Calculated properties

compound	symmetry	system	theory	remark	result	measured
SnGeSi	#8	-	DFT (PBE)	-	a 13.92 Å; length of lattice vector b 4.208 Å; c lattice constant 5.959 Å; crystal density 4.613 g/cm3; avg. NN distance r$_{NN}$ 2.481 Å; angle between the a and c axes of the conventional cell 115.2 degrees	-
MoTiN	#74	(110)-oriented surface, d$_{slab}$ = 4.5 Å	DFT (PBEsol)	-	vacuum work function 3.70 eV	-
ZnCdS$_2$	#156	(11$\bar{2}$0)-oriented surface, d$_{slab}$ = 8.0 Å	DFT (PBE)	-	conduction band minimum below the vacuum level 4.03 eV	-
chromium silicon telluride	#148	two-dimensional structure, number of layers: 2	DFT-LDA	-	computed E$_g$ 0.40 eV	bulk CrSiTe3 (layered rhombohedral R-3): band gap = 0.4 eV (single crystal, 300 K, UV-visible absorption)
NiPtGe$_2$	#26	(010)-oriented surface, d$_{slab}$ = 12.1 Å	DFT (PBE)	-	avg. NN distance r$_{NN}$ 2.420 Å; z$_{max}$ − z$_{min}$ of the slab's atomic positions 10.67 Å; smallest interatomic separation 2.395 Å	-
NaH$_3$SO$_5$	#9	-	r2SCAN meta-GGA	-	G$_{VRH}$ 13.69 GPa; Hill Young's modulus E$_H$ 35.40 GPa; Voigt-Reuss-Hill Poisson ratio ν$_{VRH}$ 0.292; v$_L$ (polycrystal) 4.655 km/s; isotropic aggregate V$_S$ 2.522 km/s; Debye temperature from elastic constants 380.8 K	-
GaInAs$_2$	#156	(11$\bar{2}$0)-oriented surface, d$_{slab}$ = 8.3 Å	HSE06 hybrid DFT	-	E$_{vac}$ − E$_{VBM}$ 5.50 eV	-
vacancy-ordered double perovskite cesium hexachlorostannate	-	(110)-oriented surface, d$_{slab}$ = 7.3 Å	PBEsol+D3(BJ)	-	E$_{vac}$ − E$_{VBM}$ 6.89 eV	-
Al$_3$Ga$_2$InAs$_5$P	#8	-	DFT (PBEsol)	-	crystal density 4.428 g/cm3; avg. NN distance r$_{NN}$ 2.437 Å; a 14.98 Å; length of lattice vector b 4.023 Å; c lattice constant 9.583 Å; angle between the a and c axes of the conventional cell 105.8 degrees	-
CuCoHf$_2$Ge$_2$	#160	(11$\bar{2}$0)-oriented surface, d$_{slab}$ = 4.1 Å	DFT (PBEsol)	-	conduction band minimum below the vacuum level 3.94 eV	-
In$_3$Sb$_3$SeTe$_2$S$_6$	#8	-	PBE+D3(BJ)	doubtful: the gap is so narrow that the bands may be inverted	m$_h$* (harmonic average over directions) 0.445 m_e	-
fergusonite lutetium tantalate	#15	-	DFT (PBE)	-	smallest interatomic separation 1.870 Å	-